PBEsol run on Al3AsIn2Sb4 (space group R3m, no. 160) finished: calculated band gap Eg = 0.00 eV
PET-OMat-S (machine-learned potential) run on Cu7Rh (space group Fm-3m, no. 225) finished: wavenumber of the lowest-lying optical phonon at the Brillouin zone centre (negative if imaginary) = 101.0 cm⁻¹
LDA run on MgMnSe2 (space group P-4m2), at 6 GPa finished: volume = 22.7 A^3/atom
HSE06 run on ThPb (space group Pm-3m) finished: calculated band gap Eg = 0.00 eV
PBEsol run on Ni7V (space group Fm-3m, no. 225) (remark: without LO-TO splitting) finished: ω_max(Γ) = 313 cm⁻¹
mBEEF run on Al2In3P3Sb2 (space group Imm2, no. 44) finished: formation energy per atom = -0.32 eV per atom
r2SCAN+rVV10 run on SeSnTe (space group C2/m, no. 12), in the unit cell of PtSeTe finished: K0 = 118 GPa
MACE-MPA-0 (machine-learned potential) run on CsS2Sc (space group R-3m, no. 166) finished: arithmetic mean of the Voigt and Reuss shear moduli = 28.13 GPa, Young's modulus E in the Hill approximation = 69.60 GPa, single-crystal elastic constant C11 = 81.46 GPa, single-crystal elastic constant C12 = 24.33 GPa, single-crystal elastic constant C13 = 21.83 GPa, single-crystal elastic constant C33 = 99.07 GPa
r²SCAN run on Mg2Pt2ZnIn (space group P-4m2) finished: volume = 19.8 A^3/atom
rVV10 run on C2H18CdN2O12S2 (space group P-1, no. 2) finished: first-shell Cd bond distance (max.) = 2.322 Å
PET-OMat-S (machine-learned potential) run on CoRh3 (space group P6_3/mmc, no. 194) finished: single-crystal elastic constant C44 = 76.50 GPa, isotropic Poisson ratio (VRH) = 0.307, polycrystalline P-wave velocity = 5.495 km s⁻¹, polycrystalline shear wave velocity = 2.899 km s⁻¹, θD^el = 405.8 K
LDA run on K2Cd (space group P6/mmm) finished: single-crystal elastic constant C13 = 3.64 GPa, single-crystal elastic constant C33 = 18.40 GPa, single-crystal elastic constant C44 = 1.38 GPa, isotropic Poisson ratio (VRH) = 0.394, polycrystalline P-wave velocity = 2.051 km s⁻¹, polycrystalline shear wave velocity = 0.859 km s⁻¹
PBEsol run on Nb3WFe2 (space group P4/mmm), spins alternating (100) planes finished: calculated band gap Eg = 0.00 eV
r²SCAN run on Pd3Si4 (space group R-3m, no. 166), (0001) plane strained biaxially by -1.2% finished: mean density of states in a window of roughly ±0.2 eV centred on EF = 0.325 states/eV per atom, strain energy per atom = 3.119 meV/atom, average in-plane normal stress (+ tensile, − compressive) = -2.567 GPa
MEAM (force field) run on NiTi (space group P-3), +1% biaxial strain in the (0001) plane (remark: doubtful) finished: strain energy per atom = 2.144 meV/atom, average in-plane normal stress (+ tensile, − compressive) = 2.542 GPa
PBEsol run on IrRh2Fe3Pt2 (space group Fmmm) finished: calculated density = 14.82 g cm⁻³, mean distance to the closest neighbouring atom = 2.659 Å, lattice constant a = 7.495 Å, length of lattice vector b = 7.547 Å, lattice constant c = 7.571 Å, average distance from the Pt site to its 12 nearest neighbors = 2.665 Å
r2SCAN+rVV10 run on ZrSi (zirconium monosilicide) (space group Cmmm, no. 65), in the unit cell of TaSi finished: mean density of states in a window of roughly ±0.2 eV centred on EF = 0.451 states/eV per atom, ⟨vF⟩ = 5.002 10⁵ m/s
WC run on TaP (tantalum phosphide) (space group Cmcm, no. 63) finished: calculated band gap Eg = 0.00 eV [expt.: TaP (I41md): band gap = 0 eV (metallic, no gap)]
r²SCAN run on Al8CoCu3 (space group C222, no. 21) (remark: doubtful) finished: mean density of states in a window of roughly ±0.4 eV centred on EF = 0.354 states/eV per atom
PBEsol+D3(BJ) run on S (sulfur) (space group P3_221, no. 154), at p = 0.5 GPa finished: directionally averaged hole effective mass (harmonic mean) = 1.606 m_e
MACE-MPA-0 (machine-learned potential) run on Hg3SSe5Zn3 (space group P3m1, no. 156), (0001) plane strained biaxially by +2.4% finished: volume = 27.4 A^3/atom
PET-OMat-S (machine-learned potential) run on Co4Si5Ta (space group P4/mmm, no. 123) (remark: without LO-TO splitting) finished: ω_max(Γ) = 379 cm⁻¹
PBEsol run on Zn2AlNS2 (space group Cmc21) finished: polycrystalline shear wave velocity = 3.433 km s⁻¹, θD^el = 453.7 K
LDA+U run on Ca2N2Ni (space group I4/mmm, no. 139), shear strain of +3.6% between the [001] and [110] directions finished: magnetization M = 0.00 Bohr magnetons per atom